Relaxed structures from a DFT study of Au on Dy's site in Dy2O3 (Ia-3)

They can include metastable forms and reference structures, such as a clean host or a free molecule. Learned potentials proposed many of the starting structures, and made any amorphous part.

A periodic cell (AuDy63O96, charge -4), relaxed in r2SCAN:
160
Lattice="-10.5989 -10.5989 0 -10.5989 0 -10.5989 0 -10.5989 -10.5989" pbc="T T T"
Dy -21.058 -21.137 -21.091
O -12.128 -11.964 -20.141
O -14.847 -14.383 -19.832
O -17.286 -16.841 -19.703
Au -18.89 -20.289 -19.299
Dy -13.609 -15.909 -18.565
Dy -12.905 -10.604 -18.544
Dy -15.898 -13.257 -18.206
Dy -10.498 -8.01 -18.232
O -17.281 -14.833 -17.389
O -14.542 -11.65 -17.395
O -14.821 -17.348 -17.308
O -11.672 -12.115 -17.244
O -16.734 -19.51 -17.106
O -9.362 -9.468 -17.076
O -19.657 -17.238 -16.922
O -14.418 -14.522 -16.945
O -12.142 -9.243 -16.937
Dy -13.275 -18.204 -15.925
Dy -15.925 -15.938 -15.932
Dy -18.542 -13.595 -15.895
Dy -13.264 -12.92 -15.895
Dy -15.89 -10.59 -15.895
Dy -7.914 -8.341 -15.94
Dy -10.581 -5.321 -15.901
Dy -10.621 -10.598 -15.85
O -12.109 -14.546 -14.866
O -14.398 -9.233 -14.896
O -14.346 -19.81 -14.806
O -17.39 -17.263 -14.819
O -9.121 -11.996 -14.823
O -11.672 -17.393 -14.549
O -16.933 -14.405 -14.532
O -14.878 -12.098 -14.539
O -11.625 -6.805 -14.514
O -14.536 -16.933 -14.424
O -9.253 -14.868 -14.404
O -19.812 -14.845 -14.39
O -11.996 -11.709 -14.367
O -6.658 -9.572 -14.362
O -9.551 -9.138 -14.409
Dy -15.895 -18.561 -13.601
Dy -10.603 -13.265 -13.587
Dy -12.926 -15.903 -13.257
Dy -13.579 -10.606 -13.259
Dy -8.289 -10.608 -13.252
Dy -18.193 -15.901 -13.242
Dy -2.961 -10.592 -13.237
Dy -12.895 -5.304 -13.246
Dy -10.608 -18.545 -12.925
Dy -15.911 -13.246 -12.897
Dy -5.286 -13.239 -12.921
Dy -10.584 -7.964 -12.884
O -11.956 -20.137 -12.074
O -9.249 -16.913 -12.117
O -14.537 -14.868 -12.087
O -17.262 -11.646 -12.138
O -6.657 -11.641 -12.083
O -11.928 -9.582 -12.094
O -14.7 -9.103 -12.07
O -9.209 -6.358 -12.09
O -11.687 -14.387 -11.984
O -9.553 -12.114 -11.958
O -20.13 -12.049 -11.995
O -4.257 -9.107 -11.96
O -6.324 -6.807 -11.958
O -11.62 -3.807 -11.972
O -12.112 -17.258 -11.657
O -14.365 -11.986 -11.691
O -17.392 -14.543 -11.65
O -6.793 -14.494 -11.644
O -3.802 -11.967 -11.633
O -9.078 -9.244 -11.597
O -12.096 -6.678 -11.639
Dy -7.96 -18.245 -10.579
Dy -10.595 -15.879 -10.616
Dy -13.268 -13.589 -10.589
Dy -7.936 -12.9 -10.6
Dy -15.894 -10.614 -10.586
Dy -10.594 -10.602 -10.596
Dy -5.285 -10.601 -10.601
Dy -13.271 -8.304 -10.596
Dy -2.633 -8.299 -10.597
Dy -7.933 -7.611 -10.595
Dy -10.586 -5.309 -10.597
Dy -5.301 -5.28 -10.574
Dy -13.232 -2.982 -10.598
Dy -18.527 -12.88 -10.527
O -16.723 -8.71 -10.301
O -9.112 -14.48 -9.566
O -12.086 -11.977 -9.553
O -6.784 -9.229 -9.552
O -14.384 -6.659 -9.568
O -9.072 -4.015 -9.565
O -3.799 -6.682 -9.549
O -16.771 -12.256 -9.372
O -9.642 -17.252 -9.215
O -14.815 -14.448 -9.207
O -6.34 -12.089 -9.22
O -11.621 -9.106 -9.23
O -1.106 -9.092 -9.205
O -9.548 -6.829 -9.228
O -9.35 -1.314 -9.172
O -11.966 -14.836 -9.101
O -9.218 -11.635 -9.091
O -14.47 -9.594 -9.073
O -3.941 -9.563 -9.095
O -6.665 -6.362 -9.095
O -11.982 -4.292 -9.14
Dy -15.977 -8.001 -8.358
Dy -10.596 -13.248 -8.293
Dy -5.283 -7.949 -8.292
Dy -10.631 -2.693 -8.268
Dy -8.315 -15.898 -7.968
Dy -7.597 -10.596 -7.95
Dy -12.887 -10.603 -7.946
Dy -8.286 -5.311 -7.942
Dy -2.974 -5.297 -7.942
Dy -10.598 -7.953 -7.609
Dy -5.34 -2.577 -7.593
O -14.47 -11.643 -6.791
O -9.219 -9.559 -6.812
O -11.961 -6.339 -6.819
O -1.349 -6.34 -6.781
O -6.67 -4.291 -6.809
O -9.561 -14.387 -6.662
O -11.617 -12.101 -6.662
O -6.339 -9.102 -6.681
O -4.245 -6.799 -6.675
O -9.553 -3.839 -6.669
O -6.802 -11.966 -6.345
O -12.085 -9.222 -6.344
O -9.112 -6.689 -6.343
O -3.781 -3.934 -6.329
O -6.593 -1.53 -6.094
Dy -15.907 -10.581 -5.356
Dy -13.244 -12.907 -5.293
Dy -10.588 -10.598 -5.301
Dy -7.937 -8.286 -5.302
Dy -2.628 -7.608 -5.314
Dy -10.599 -5.306 -5.301
Dy -5.292 -5.291 -5.304
Dy -7.933 -2.982 -5.307
O -9.092 -11.965 -4.275
O -6.795 -6.668 -4.293
O -1.478 -3.929 -4.241
O -9.564 -9.082 -3.979
O -6.336 -3.824 -3.915
O -4.189 -1.499 -3.897
O -11.939 -11.636 -3.797
O -6.661 -9.537 -3.815
O -3.914 -6.348 -3.804
Dy -10.572 -13.23 -2.972
Dy -5.286 -7.948 -2.954
Dy -7.6 -5.29 -2.655
Dy -8.279 -10.59 -2.649
O -6.307 -6.659 -1.481
O -3.909 -4.234 -1.513
O -9.11 -9.169 -1.196
Dy -5.309 -5.325 -0.018

A periodic cell (AuDy31O48, charge +3, net moment 1 μB), relaxed in HSE06 with forces of up to 0.37 eV/Å left:
80
Lattice="0 0 -10.5989 0 10.5989 0 10.5989 0 0" pbc="T T T"
Dy 2.641 2.985 -10.592
O 6.788 3.937 -9.551
O 3.807 1.296 -9.476
O 1.476 6.803 -9.496
O 9.204 9.221 -9.539
O 9.507 1.539 -9.272
O 1.05 3.853 -9.253
O 6.324 6.831 -9.242
O 4.09 9.089 -9.21
O 6.674 1.043 -9.102
O 3.931 4.242 -9.106
O 9.211 6.324 -9.079
O 1.024 10.167 -8.443
Dy 5.332 2.691 -8.301
Dy 10.509 7.851 -8.197
Au 3.812 0 -7.948
Dy 8.311 0 -7.948
Dy 2.318 5.3 -7.949
Dy 7.583 5.299 -7.949
Dy 10.507 2.748 -7.7
Dy 5.33 7.907 -7.595
O 1.032 0.434 -7.452
O 9.212 4.275 -6.817
O 3.931 6.356 -6.79
O 6.674 9.555 -6.796
O 4.09 1.51 -6.687
O 6.324 3.768 -6.655
O 1.049 6.746 -6.643
O 9.507 9.059 -6.625
O 9.206 1.377 -6.357
O 1.476 3.796 -6.402
O 3.807 9.303 -6.421
O 6.789 6.662 -6.347
Dy 5.354 0.003 -5.254
Dy 7.969 2.987 -5.295
Dy 0.01 5.273 -5.276
Dy 5.313 5.31 -5.285
Dy 2.64 7.614 -5.306
Dy 7.932 8.251 -5.277
Dy 2.694 2.381 -5.201
Dy 10.525 10.508 -5.214
O 6.826 1.367 -4.266
O 9.131 6.659 -4.25
O 3.803 3.93 -4.246
O 1.51 9.225 -4.227
O 1.055 1.489 -4.023
O 9.561 3.791 -3.933
O 4.256 6.816 -3.938
O 6.337 9.116 -3.927
O 3.959 1.059 -3.792
O 6.682 4.254 -3.802
O 1.393 6.34 -3.806
O 9.233 9.531 -3.769
Dy 5.33 2.665 -2.972
Dy 0.017 7.918 -2.965
Dy 2.34 0.002 -2.649
Dy 7.609 -0.001 -2.648
Dy 3 5.298 -2.649
Dy 8.296 5.3 -2.649
Dy 0.018 2.681 -2.333
Dy 5.331 7.934 -2.326
O 9.233 1.068 -1.53
O 1.392 4.26 -1.491
O 6.682 6.344 -1.495
O 3.958 9.539 -1.507
O 6.337 1.483 -1.371
O 4.257 3.784 -1.359
O 9.561 6.806 -1.365
O 1.055 9.109 -1.276
O 1.509 1.374 -1.07
O 3.802 6.67 -1.053
O 9.13 3.939 -1.049
O 6.824 9.232 -1.031
Dy 10.524 0.089 -0.084
Dy 2.694 8.218 -0.097
Dy 7.932 2.347 -0.02
Dy 0.009 5.325 -0.022
Dy 5.312 5.29 -0.012
Dy 7.969 7.612 -0.005
Dy 5.352 10.597 -0.045

A periodic cell (AuDy31O48, charge +2), relaxed in HSE06 with forces of up to 0.15 eV/Å left:
80
Lattice="0 0 -10.5989 0 10.5989 0 10.5989 0 0" pbc="T T T"
Dy 0.043 0.068 -10.596
Dy 7.955 7.636 -10.591
Dy 2.677 8.316 -10.595
O 6.784 3.934 -9.559
O 1.504 6.716 -9.556
O 9.195 9.247 -9.559
O 3.522 1.303 -9.459
O 9.553 1.506 -9.231
O 1.012 3.841 -9.246
O 6.28 6.853 -9.237
O 6.65 1.062 -9.12
O 3.912 4.227 -9.119
O 9.211 6.374 -9.081
O 4.237 9.351 -9.065
O 1.599 9.641 -8.968
Dy 5.3 2.664 -8.32
Dy 0.024 7.941 -8.275
Au 3.065 0.001 -7.963
Dy 2.298 5.297 -7.959
Dy 7.605 5.295 -7.959
Dy 8.3 10.596 -7.959
Dy 0.024 2.651 -7.644
Dy 5.298 7.929 -7.595
O 1.6 0.951 -6.948
O 4.238 1.239 -6.853
O 9.212 4.217 -6.835
O 3.913 6.365 -6.798
O 6.651 9.531 -6.798
O 6.278 3.739 -6.678
O 1.012 6.753 -6.672
O 9.552 9.086 -6.687
O 3.52 9.293 -6.463
O 9.195 1.345 -6.359
O 1.505 3.876 -6.362
O 6.785 6.658 -6.359
Dy 2.678 2.277 -5.322
Dy 7.954 2.956 -5.328
Dy 5.293 5.301 -5.298
Dy 10.579 5.262 -5.302
Dy 2.581 7.564 -5.295
Dy 7.971 8.265 -5.306
Dy 0.041 10.523 -5.322
Dy 5.321 10.534 -5.274
O 6.78 1.328 -4.302
O 3.795 3.909 -4.284
O 9.108 6.661 -4.255
O 1.51 9.2 -4.21
O 1.068 1.498 -4.015
O 9.526 3.775 -3.951
O 3.941 1.024 -3.852
O 4.239 6.813 -3.94
O 6.353 9.074 -3.93
O 6.668 4.236 -3.824
O 1.353 6.321 -3.807
O 9.254 9.563 -3.825
Dy 5.297 2.651 -3.015
Dy 10.597 7.936 -2.97
Dy 2.988 5.295 -2.659
Dy 8.276 5.298 -2.66
Dy 2.323 10.597 -2.659
Dy 7.627 10.594 -2.658
Dy 0 2.658 -2.349
Dy 5.301 7.94 -2.305
O 9.254 1.031 -1.494
O 1.352 4.274 -1.512
O 6.668 6.355 -1.493
O 3.942 9.566 -1.467
O 6.353 1.521 -1.389
O 4.241 3.781 -1.378
O 9.526 6.818 -1.368
O 1.068 9.093 -1.305
O 1.509 1.393 -1.108
O 9.106 3.931 -1.065
O 3.794 6.686 -1.036
O 6.78 9.264 -1.015
Dy 5.321 0.058 -0.046
Dy 7.971 2.326 -0.01
Dy 2.58 3.03 -0.026
Dy 5.292 5.294 -0.02
Dy 10.577 5.33 -0.017

A periodic cell (AuDy31O48, charge +1, net moment 1 μB), relaxed in HSE06 with forces of up to 0.13 eV/Å left:
80
Lattice="0 0 -10.5989 0 10.5989 0 10.5989 0 0" pbc="T T T"
Dy 2.668 8.326 -10.584
O 3.805 1.427 -9.687
O 6.779 3.933 -9.564
O 1.497 6.712 -9.557
O 9.172 9.236 -9.564
O 9.561 1.51 -9.242
O 1.02 3.83 -9.249
O 6.285 6.859 -9.238
O 6.692 1.05 -9.107
O 3.91 4.258 -9.115
O 9.207 6.357 -9.085
O 4.147 9.34 -9.047
O 1.484 9.636 -8.993
Dy 5.279 2.632 -8.35
Dy 0.009 7.935 -8.275
Dy 2.296 5.297 -7.959
Dy 7.585 5.296 -7.959
Au 2.906 10.597 -7.96
Dy 8.319 10.596 -7.959
Dy 0.008 2.658 -7.644
Dy 5.277 7.961 -7.567
O 1.484 0.958 -6.925
O 4.147 1.254 -6.871
O 9.208 4.236 -6.832
O 3.911 6.333 -6.802
O 6.693 9.542 -6.812
O 6.284 3.735 -6.679
O 1.019 6.763 -6.669
O 9.56 9.082 -6.676
O 9.172 1.357 -6.353
O 1.497 3.881 -6.362
O 6.78 6.66 -6.355
O 3.806 9.165 -6.229
Dy 2.668 2.267 -5.333
Dy 7.949 2.969 -5.321
Dy 5.289 5.285 -5.307
Dy 10.583 5.27 -5.301
Dy 2.617 7.564 -5.284
Dy 7.96 8.27 -5.306
Dy 0.026 10.537 -5.312
Dy 5.324 10.554 -5.314
O 6.8 1.357 -4.277
O 3.789 3.897 -4.29
O 9.104 6.662 -4.257
O 1.502 9.205 -4.22
O 1.066 1.494 -3.997
O 3.946 1.036 -3.853
O 9.532 3.782 -3.949
O 4.25 6.776 -3.924
O 6.355 9.088 -3.938
O 6.666 4.243 -3.818
O 1.349 6.319 -3.796
O 9.247 9.555 -3.818
Dy 5.3 2.646 -3.002
Dy 0 7.936 -2.973
Dy 2.992 5.295 -2.66
Dy 8.278 5.297 -2.66
Dy 2.338 10.597 -2.659
Dy 7.617 10.595 -2.66
Dy 0.001 2.657 -2.346
Dy 5.302 7.946 -2.317
O 9.246 1.038 -1.502
O 1.348 4.275 -1.522
O 6.666 6.349 -1.5
O 3.946 9.556 -1.466
O 6.355 1.506 -1.381
O 4.25 3.817 -1.394
O 9.533 6.81 -1.37
O 1.066 9.098 -1.322
O 1.502 1.387 -1.098
O 9.104 3.93 -1.063
O 3.788 6.696 -1.03
O 6.8 9.237 -1.041
Dy 5.324 0.038 -0.006
Dy 0.025 0.054 -0.009
Dy 7.96 2.323 -0.011
Dy 2.616 3.029 -0.036
Dy 5.288 5.309 -0.01
Dy 10.582 5.322 -0.018
Dy 7.949 7.624 0

A periodic cell (AuDy31O48), relaxed in HSE06 with forces of up to 0.11 eV/Å left:
80
Lattice="0 0 -10.5989 0 10.5989 0 10.5989 0 0" pbc="T T T"
Dy 5.324 0.039 -10.578
Dy 5.28 5.322 -10.596
Dy 7.941 7.621 -10.592
Dy 2.663 8.338 -10.564
O 4.021 1.585 -9.905
O 6.776 3.936 -9.563
O 1.487 6.714 -9.551
O 9.155 9.231 -9.562
O 9.564 1.517 -9.242
O 1.019 3.827 -9.24
O 6.286 6.863 -9.23
O 6.719 1.044 -9.088
O 3.903 4.293 -9.103
O 9.202 6.343 -9.083
O 4.079 9.367 -9.011
O 1.398 9.625 -8.998
Dy 5.255 2.61 -8.374
Dy 10.59 7.928 -8.265
Au 2.777 -0.001 -7.95
Dy 8.329 0 -7.952
Dy 2.287 5.299 -7.951
Dy 7.563 5.3 -7.951
Dy 10.59 2.671 -7.639
Dy 5.255 7.99 -7.528
O 1.399 0.975 -6.904
O 4.079 1.233 -6.892
O 9.202 4.255 -6.82
O 3.904 6.306 -6.8
O 6.72 9.556 -6.814
O 6.287 3.737 -6.673
O 1.018 6.773 -6.663
O 9.564 9.082 -6.661
O 1.486 3.884 -6.352
O 9.155 1.368 -6.34
O 6.776 6.663 -6.34
O 4.016 9.017 -6.002
Dy 2.664 2.261 -5.339
Dy 7.94 2.978 -5.312
Dy 5.28 5.277 -5.307
Dy 10.588 5.284 -5.291
Dy 2.651 7.565 -5.265
Dy 7.951 8.276 -5.297
Dy 0.014 10.546 -5.295
Dy 5.324 10.559 -5.325
O 6.816 1.375 -4.255
O 3.782 3.888 -4.293
O 9.101 6.665 -4.248
O 1.501 9.213 -4.218
O 1.066 1.497 -3.983
O 9.536 3.789 -3.94
O 4.263 6.739 -3.891
O 6.383 9.101 -3.917
O 3.945 1.048 -3.845
O 6.665 4.249 -3.808
O 1.344 6.32 -3.777
O 9.251 9.552 -3.805
Dy 5.305 2.644 -2.987
Dy 0.005 7.94 -2.969
Dy 2.345 0 -2.652
Dy 7.618 0 -2.652
Dy 2.999 5.299 -2.652
Dy 8.276 5.3 -2.652
Dy 0.006 2.659 -2.335
Dy 5.305 7.955 -2.317
O 9.252 1.046 -1.5
O 1.344 4.28 -1.527
O 6.666 6.35 -1.495
O 3.945 9.551 -1.458
O 6.384 1.5 -1.388
O 4.263 3.862 -1.413
O 9.536 6.809 -1.364
O 1.065 9.101 -1.322
O 1.5 1.385 -1.085
O 9.102 3.933 -1.056
O 6.817 9.225 -1.05
O 3.781 6.712 -1.011
Dy 0.013 0.052 -0.009
Dy 7.951 2.322 -0.007
Dy 2.65 3.034 -0.039
Dy 10.588 5.316 -0.013

A periodic cell (AuDy31O48, charge -1, net moment 1 μB), relaxed in HSE06 with forces of up to 0.14 eV/Å left:
80
Lattice="0 0 -10.5989 0 10.5989 0 10.5989 0 0" pbc="T T T"
Dy 5.29 5.319 -10.592
Dy 5.26 0.004 -10.537
O 3.945 1.505 -9.753
O 6.799 3.945 -9.579
O 1.485 6.686 -9.568
O 9.104 9.23 -9.578
O 9.556 1.512 -9.251
O 1.04 3.808 -9.24
O 6.356 6.815 -9.218
O 4.22 8.999 -9.215
O 1.306 9.627 -9.191
O 6.7 1.032 -9.091
O 3.917 4.303 -9.103
O 9.24 6.356 -9.109
Dy 5.258 2.614 -8.319
Dy 0 7.955 -8.302
Dy 8.314 0 -7.964
Dy 2.298 5.304 -7.964
Dy 7.615 5.295 -7.961
Au 2.645 9.883 -7.692
Dy 0.053 2.603 -7.629
Dy 5.31 7.957 -7.581
O 1.405 0.957 -6.797
O 9.267 4.232 -6.84
O 3.916 6.355 -6.801
O 6.702 9.557 -6.812
O 6.399 3.842 -6.702
O 1.025 6.779 -6.679
O 9.556 9.082 -6.678
O 4.449 1.702 -6.528
O 9.128 1.361 -6.354
O 1.522 3.897 -6.362
O 6.799 6.67 -6.34
O 3.897 9.236 -6.176
Dy 2.705 2.262 -5.351
Dy 5.353 0.088 -5.343
Dy 7.957 2.993 -5.332
Dy 0.007 5.274 -5.321
Dy 5.291 5.264 -5.328
Dy 2.639 7.591 -5.297
Dy 7.949 8.291 -5.299
Dy 0.024 10.57 -5.306
O 3.791 3.922 -4.255
O 9.104 6.656 -4.273
O 6.851 1.395 -4.23
O 1.504 9.209 -4.245
O 9.548 3.802 -3.951
O 1.046 1.485 -3.947
O 4.261 6.787 -3.941
O 6.357 9.11 -3.935
O 3.949 1.034 -3.781
O 6.668 4.257 -3.818
O 1.372 6.333 -3.82
O 9.23 9.539 -3.794
Dy 5.305 2.646 -2.986
Dy 10.598 7.938 -3.004
Dy 2.317 0.007 -2.662
Dy 3.001 5.296 -2.66
Dy 8.282 5.297 -2.665
Dy 7.597 10.594 -2.641
Dy 0.003 2.658 -2.34
Dy 5.297 7.966 -2.323
O 9.216 1.072 -1.53
O 1.357 4.275 -1.53
O 6.665 6.348 -1.512
O 3.92 9.548 -1.491
O 6.34 1.482 -1.368
O 4.269 3.838 -1.391
O 9.549 6.796 -1.385
O 1.024 9.108 -1.393
O 1.486 1.391 -1.081
O 9.093 3.932 -1.061
O 3.789 6.686 -1.057
O 6.798 9.215 -1.049
Dy 10.578 0.04 -0.055
Dy 7.926 2.313 -0.009
Dy 2.669 2.993 -0.012
Dy 10.594 5.292 -0.013
Dy 7.945 7.609 -0.012
Dy 2.633 8.298 -0.025

A periodic cell (AuDy31O48, charge -2), relaxed in HSE06 with forces of up to 0.16 eV/Å left:
80
Lattice="0 0 -10.5989 0 10.5989 0 10.5989 0 0" pbc="T T T"
Dy 5.289 0.001 -10.581
Dy 5.285 5.322 -10.581
Dy 2.705 8.319 -10.582
O 3.964 1.501 -9.782
O 6.79 3.929 -9.579
O 1.503 6.689 -9.577
O 9.102 9.225 -9.569
O 4.516 8.873 -9.457
O 9.56 1.504 -9.246
O 1.04 3.821 -9.241
O 6.396 6.756 -9.205
O 6.704 1.036 -9.112
O 3.915 4.291 -9.099
O 9.251 6.338 -9.113
O 1.322 9.583 -9.148
Dy 5.252 2.593 -8.321
Dy 0.005 7.945 -8.292
Dy 8.297 0.006 -7.964
Dy 2.295 5.312 -7.961
Dy 7.611 5.288 -7.958
Dy 0.014 2.649 -7.621
Dy 5.291 7.974 -7.627
Au 2.579 9.594 -7.586
O 9.241 4.261 -6.79
O 3.913 6.345 -6.807
O 6.682 9.564 -6.824
O 1.296 1.17 -6.733
O 6.381 3.845 -6.699
O 0.987 6.753 -6.667
O 9.544 9.091 -6.688
O 4.424 1.701 -6.535
O 9.072 1.363 -6.354
O 6.794 6.681 -6.35
O 1.515 3.964 -6.343
O 3.915 9.174 -6.129
Dy 5.326 0.094 -5.353
Dy 2.668 2.284 -5.369
Dy 0.058 10.595 -5.362
Dy 7.938 2.995 -5.328
Dy 5.284 5.283 -5.332
Dy 10.593 5.279 -5.295
Dy 2.615 7.571 -5.295
Dy 7.94 8.303 -5.309
O 3.791 3.943 -4.254
O 9.087 6.672 -4.254
O 6.825 1.4 -4.239
O 1.495 9.209 -4.244
O 1.039 1.482 -3.917
O 9.53 3.794 -3.927
O 4.258 6.791 -3.936
O 6.356 9.123 -3.947
O 3.932 1.046 -3.792
O 6.661 4.267 -3.813
O 1.354 6.344 -3.791
O 9.238 9.558 -3.819
Dy 5.288 2.651 -2.996
Dy 10.588 7.969 -2.991
Dy 2.307 0.008 -2.665
Dy 7.622 0.005 -2.666
Dy 2.998 5.303 -2.657
Dy 8.277 5.304 -2.655
Dy 0.008 2.649 -2.326
Dy 5.303 7.974 -2.329
O 9.238 1.055 -1.509
O 1.363 4.267 -1.53
O 6.66 6.346 -1.5
O 3.928 9.562 -1.543
O 6.383 1.51 -1.399
O 4.265 3.838 -1.387
O 9.542 6.803 -1.377
O 1.044 9.108 -1.376
O 1.488 1.385 -1.059
O 9.099 3.939 -1.054
O 3.788 6.682 -1.066
O 6.843 9.22 -1.098
Dy 0.009 0.021 -0.016
Dy 7.941 2.316 -0.005
Dy 2.668 2.988 -0.004
Dy 0.012 5.306 -0.017
Dy 7.938 7.614 -0.002

A periodic cell (AuDy31O48, charge -3, net moment 1 μB), relaxed in HSE06 with forces of up to 0.10 eV/Å left:
80
Lattice="0 0 -10.5989 0 10.5989 0 10.5989 0 0" pbc="T T T"
Dy 2.599 3.001 -10.588
Dy 5.276 5.299 -10.587
Dy 7.937 7.602 -10.59
Dy 5.334 10.509 -10.567
Dy 0.102 0.04 -10.506
Dy 2.671 8.304 -10.542
O 4.163 1.606 -10.03
O 6.785 3.909 -9.568
O 1.505 6.63 -9.575
O 9.077 9.226 -9.55
O 4.415 8.909 -9.361
O 9.512 1.504 -9.213
O 0.951 3.886 -9.226
O 6.376 6.752 -9.212
O 6.698 1.004 -9.078
O 3.899 4.29 -9.103
O 9.221 6.325 -9.123
O 1.293 9.36 -9.146
Au 2.392 0.888 -8.575
Dy 5.248 2.593 -8.328
Dy 10.587 7.922 -8.278
Dy 2.28 5.282 -7.953
Dy 7.599 5.281 -7.957
Dy 8.301 10.584 -7.941
Dy 0.05 2.6 -7.624
Dy 5.245 7.991 -7.583
O 9.248 4.248 -6.801
O 3.905 6.302 -6.806
O 6.702 9.542 -6.802
O 6.376 3.823 -6.707
O 1.027 6.77 -6.661
O 1.292 1.048 -6.615
O 9.548 9.072 -6.648
O 4.451 1.671 -6.523
O 9.079 1.357 -6.334
O 1.507 3.917 -6.327
O 6.79 6.653 -6.334
O 3.967 9.077 -6.113
Dy 5.284 0.004 -5.353
Dy 2.685 2.254 -5.344
Dy 7.932 2.979 -5.326
Dy 0.004 5.271 -5.295
Dy 5.275 5.256 -5.332
Dy 2.66 7.599 -5.303
Dy 7.929 8.267 -5.293
Dy 10.591 10.577 -5.274
O 3.79 3.91 -4.251
O 9.096 6.646 -4.257
O 6.835 1.369 -4.232
O 1.483 9.2 -4.239
O 1.034 1.474 -3.901
O 9.532 3.783 -3.936
O 4.26 6.753 -3.925
O 6.37 9.09 -3.92
O 3.934 1.026 -3.782
O 6.656 4.244 -3.811
O 1.353 6.326 -3.781
O 9.225 9.509 -3.781
Dy 5.296 2.619 -2.973
Dy 0.003 7.944 -2.97
Dy 2.997 5.28 -2.654
Dy 8.269 5.288 -2.66
Dy 2.312 10.589 -2.644
Dy 7.628 10.586 -2.648
Dy 10.589 2.624 -2.317
Dy 5.295 7.939 -2.325
O 9.253 1.027 -1.479
O 1.343 4.261 -1.523
O 6.659 6.325 -1.501
O 3.938 9.531 -1.526
O 6.403 1.466 -1.399
O 4.261 3.836 -1.4
O 9.522 6.798 -1.383
O 1.047 9.118 -1.378
O 1.493 1.397 -1.116
O 9.073 3.923 -1.06
O 3.787 6.657 -1.061
O 6.835 9.189 -1.09
Dy 7.936 2.285 0.001
Dy 10.589 5.31 -0.017

A periodic cell (AuDy31O48, charge -4), relaxed in HSE06:
80
Lattice="0 0 -10.5989 0 10.5989 0 10.5989 0 0" pbc="T T T"
Dy 7.923 2.27 -10.585
Dy 2.65 2.94 -10.573
Dy 5.274 5.281 -10.593
Dy 7.925 7.609 -10.585
Dy 5.281 10.581 -10.582
Dy 0.14 0.052 -10.474
Dy 2.667 8.317 -10.513
O 4.521 1.929 -10.372
O 6.806 3.919 -9.558
O 1.497 6.62 -9.574
O 9.071 9.217 -9.544
O 4.413 8.944 -9.348
O 9.508 1.489 -9.202
O 0.946 3.882 -9.221
O 6.37 6.761 -9.209
O 6.689 0.977 -9.05
O 3.897 4.333 -9.093
O 9.206 6.312 -9.132
O 1.257 9.309 -9.114
Au 2.419 0.861 -8.657
Dy 5.205 2.58 -8.361
Dy 10.559 7.896 -8.266
Dy 2.266 5.272 -7.957
Dy 7.591 5.276 -7.957
Dy 8.293 10.569 -7.937
Dy 0.088 2.565 -7.623
Dy 5.237 7.996 -7.585
O 9.245 4.235 -6.809
O 3.894 6.309 -6.804
O 6.696 9.526 -6.787
O 6.359 3.82 -6.716
O 1.014 6.759 -6.652
O 9.533 9.053 -6.632
O 1.244 1.069 -6.526
O 4.462 1.669 -6.506
O 9.058 1.343 -6.335
O 1.513 3.915 -6.317
O 6.78 6.646 -6.326
O 3.958 9.077 -6.106
Dy 5.284 0.005 -5.345
Dy 2.679 2.23 -5.345
Dy 7.92 2.97 -5.339
Dy 5.256 5.245 -5.336
Dy 10.596 5.25 -5.297
Dy 2.649 7.599 -5.304
Dy 7.919 8.255 -5.282
Dy 10.572 10.577 -5.256
O 3.774 3.914 -4.261
O 6.841 1.355 -4.249
O 9.084 6.625 -4.249
O 1.474 9.191 -4.234
O 1.022 1.466 -3.869
O 9.522 3.768 -3.933
O 4.255 6.762 -3.924
O 6.366 9.081 -3.905
O 3.934 1.02 -3.765
O 6.649 4.237 -3.818
O 1.335 6.323 -3.79
O 9.219 9.474 -3.761
Dy 0.004 7.932 -2.959
Dy 5.293 2.615 -2.949
Dy 8.26 5.269 -2.651
Dy 2.991 5.296 -2.649
Dy 2.298 10.584 -2.646
Dy 7.639 10.578 -2.641
Dy 10.588 2.617 -2.3
Dy 5.279 7.951 -2.306
O 9.28 1.003 -1.457
O 6.498 1.469 -1.463
O 4.288 3.935 -1.476
O 1.349 4.254 -1.513
O 6.659 6.34 -1.506
O 3.922 9.541 -1.519
O 9.513 6.79 -1.381
O 1.047 9.11 -1.366
O 1.501 1.399 -1.136
O 6.806 9.21 -1.067
O 9.066 3.911 -1.05
O 3.781 6.682 -1.045
Dy 10.596 5.292 -0.013
